{"formula": "TiSn2S6", "sg": "C2/m, #12", "xc": "PET-MAD-S 1.6+D3(BJ) (machine-learned potential)", "volume [Å³ per atom]": 22}
{"formula": "(010) SiCO4 surface", "sg": "Cc, #9", "case": "thickness t = 11.7 Å", "xc": "PBE0@PBE", "ionization potential [eV]": 10.1}
{"formula": "TaSTe", "sg": "I-4m2, #119", "case": "v_Ta^{0}, 24-atom simulation cell", "xc": "AM05", "density of states within about 0.4 eV of the Fermi level [states/eV per atom]": 0.507}
{"formula": "HfSnGe2O8", "sg": "Cmm2, #35", "case": "v_O^{0} (site 4 of 4), 24-atom simulation cell", "xc": "LDA", "calculated widest gap near the Fermi level [eV]": 1.314, "calculated gap between filled and empty levels [eV]": 1.314}
{"formula": "NaInTe2", "sg": "I4/mcm", "case": "(101) surface, 10.8 Å film", "xc": "PBEsol", "electron affinity [eV]": 4.0}
{"formula": "Sr2HfTiO6", "sg": "I4/m", "xc": "MACE-MPA-0 (machine-learned potential)", "volume [Å³ per atom]": 13}
{"formula": "HfSiC2", "sg": "R3m", "case": "(11-20) surface, 8.3 Å film", "xc": "PBE", "electron affinity [eV]": 3.0}
{"formula": "SrCaZr2Nb4O16", "sg": "C2, #5", "xc": "HSE06@PBE", "calculated band gap [eV]": 5.1}
{"formula": "Li2CuS2", "sg": "Pmm2", "case": "neutral S interstitial, 30-atom cell, from the pure elements", "xc": "PET-OMat-S (machine-learned potential)", "defect formation energy [eV]": 0.3}
{"formula": "Sn3SSe5", "sg": "Cm, #8", "case": "two-dimensional crystal, 4 layers thick", "observed": "bulk Sn3SSe5 (alloy, P-3m1): optical gap = 1.41 eV (300 K, piezoreflectance)", "xc": "r2SCAN+D3(BJ)", "calculated smallest direct gap [eV]": 0.976}
{"formula": "Cs4NaAgTa2S8", "sg": "F222, #22", "xc": "PBE", "remark": "doubtful: it includes the strain energy of another functional's geometry", "energy of formation [eV per atom]": -1.2}
{"formula": "(001) MoSi surface", "sg": "P2_13, #198", "case": "thickness t = 4.8 Å", "xc": "PBEsol", "density of states within about 0.2 eV of the Fermi level [states/eV per atom]": 0.684}